DFT results

PBE0 predicts that wolframite InNbO4 has a formation enthalpy of -2.4 eV atom⁻¹.
r2SCAN0 predicts that Tb3Fe5O12 in Ia-3d has a formation enthalpy of -2.8 eV atom⁻¹.
DFT-r2SCAN predicts that B2 YAg has a formation enthalpy of -0.3 eV atom⁻¹. Measurements on it find a formation enthalpy of -53.6 kJ/mol.
optB88-vdW gives gamma-Sn3N4 a formation enthalpy of 0.1 eV atom⁻¹.